We ran r²SCAN+D3(BJ) on ordered Hf0.5Zr0.5S2 (space group P-3m1) and found that its theoretical Eg^dir is 1.799 eV. When HgN6 (space group P21/c) (+1.5% biaxial strain in the (100) plane) is calculated with HSE06+D3(BJ), the theoretical Eg^dir is 3.695 eV. We ran B3PW91 on SnBi4S7 (space group Cm) (-4.5% uniaxial strain along [100]) and found that its theoretical Eg^dir is 1.181 eV. When CaRhO6Br (space group P312) (on the lattice of SrRhO6Br) is calculated with revM11, the theoretical Eg^dir is 7.521 eV. We ran HSE on wurtzite GaAs (space group P63mc) (+1.8% shear strain between [0001] and [1-100]) and found that its theoretical Eg^dir is 1.319 eV, its 50th-percentile optical transition energy is 4.736 eV, its strain-induced change in total energy is 0.904 meV/atom and its shear component of the stress tensor is 0.703 GPa. Measurements on unstrained GaAs (F-43m) find a band gap of 1.43 eV (bulk). When Na2MgZnF6 (space group R3) is calculated with GGA-PBEsol, the theoretical Eg^dir is 4.798 eV. When CO2 (space group Pnma) (at 0.5 GPa) is calculated with DD-RSH-CAM, the theoretical Eg^dir is 12.36 eV. When Y3Lu3Ta2O14 (space group C2) is calculated with r²SCAN, the theoretical Eg^dir is 4.106 eV. We ran r²SCAN on Ga2SiSe (space group I-42d) (+4.5% shear strain between [100] and [001]) and found that its theoretical Eg^dir is 1.320 eV. We ran r²SCAN0 on CdZn5SSe5 (space group P3m1) (-2.4% uniaxial strain along [11-20]) and found that its theoretical Eg^dir is 3.221 eV. We ran DFT-LDA on C7H5Br2NO2 (space group P-1) (at 4.5 GPa) and found that its theoretical Eg^dir is 2.594 eV. When GeO2 (space group C2/m) is calculated with evGW0@PBEsol, the theoretical Eg^dir is 4.750 eV. In experiments on GeO2 (rutile, P42/mnm), the band gap is 4.68 eV. We ran TPSSh on Sn2PtS3Se3 (space group P3m1) (+1% uniaxial strain along [1-100], other dimensions held) and found that its theoretical Eg^dir is 1.815 eV. We ran DD-r²SCANH on AlGaO3 (space group C2/c) (+0.8% biaxial strain in the (001) plane) and found that its theoretical Eg^dir is 6.434 eV. Experimentally, AlGaO3 (alloy, R-3c) has a band gap of 6.45 eV (film, XPS energy-loss onset). We ran r²SCAN on CsSe3 (space group P-1) (+2.4% uniaxial strain along [001]) and found that its theoretical Eg^dir is 1.239 eV. When InN (space group P42/mnm) is calculated with HSE, the theoretical Eg^dir is 0.836 eV. Experimentally, InN (P63mc) has a band gap of 0.7 eV (approximate).